DFT results

| compound | symmetry | case | theory | remark | result | measured |
|---|---|---|---|---|---|---|
| intermetallic TiIr2Ga | I4/mmm, No. 139 | - | vdW-DF-cx | - | density of states within about 0.2 eV of the Fermi level 0.252 states/eV per atom; mean Fermi velocity 7.320 10⁵ m/s | - |
| cadmium bismuth oxide (CdBi2O4) | C2/m, No. 12 | - | DFT-PBEsol | - | volume 15.7 Å³ per atom | CdBi2O4 (I41/amd): volume 17.49 Å³/atom (293 K, diffraction) |
| cesium niobium sulfide (CsNbS3) | Amm2, No. 38 | - | DFT (LDA) | - | calculated band gap 0.90 eV | - |
| intermetallic FeRh4AuGa2 | P4/mmm, No. 123 | - | DFT-r2SCAN | - | net magnetic moment 0.59 μB per atom | - |
| Hf4CrCN4 | I4mm, No. 107 | - | SevenNet-l3i5 (machine-learned potential) | - | formation energy -1.35 eV per atom | - |
| TiMo2Se2Te4 | P-6m2 | - | r2SCAN+rVV10 | - | density 6.603 g/cm³; mean distance to the nearest neighbour 2.675 Å; lattice constant a 3.528 Å; lattice constant c 21.18 Å; mean distance from the Ti site to its 6 nearest neighbours 2.584 Å | - |
| SrSiOSe2 | P2_12_12_1, No. 19 | - | DFT-PBEsol | - | shear modulus (Hill average) 19.87 GPa; Young's modulus (Hill average) 47.23 GPa; Poisson's ratio (Hill average) 0.188; longitudinal speed of sound in a polycrystal 3.508 km/s; transverse speed of sound in a polycrystal 2.174 km/s | - |
| intermetallic YAu4Ag2 | I4/mmm, No. 139 | - | PET-MAD-S 1.6 (machine-learned potential) | - | volume 19.5 Å³ per atom | - |
| GeS2 | I-42d | -1% biaxial strain in the (100) plane | MS0 | - | mean electron effective mass 0.93 electron masses | - |
| intermetallic ZrAgSn | I4/mmm, No. 139 | - | DFT-r2SCAN | - | volume 21.2 Å³ per atom | - |
| silver copper bismuth fluoride (AgCu2BiF8) | I-4, No. 82 | ε_[110] = -3.6%, uniaxial | DFT-r2SCAN | doubtful | uniaxial stress, positive in tension -2.954 GPa | - |
| Ca2LaBiO6 | C2/m | - | evGW0@r2SCAN | - | calculated smallest direct gap 3.795 eV | - |